monoclinic GaTe (C2/m) by r²SCAN+rVV10 -> mean atomic volume 30.4 Å³/atom [observed: volume 29.94 Å³/atom (diffraction)]
CuYPbS3 (Pnma) by r2SCAN -> shear modulus of elasticity 31 GPa, E-modulus 79 GPa
Sc5Sb3 (P6_3/mcm) by r2SCAN -> computed energy band gap 0.00 eV
YGdO2 (P6_3/mmc), chlorine at an interstitial site by r2SCAN -> binding energy of an extra chlorine atom to the host lattice 1.18 eV, V(host + one Cl atom) − V(host) 11.6 Å3, change in total magnetization of the cell upon insertion of one Cl atom 0.99 Bohr magnetons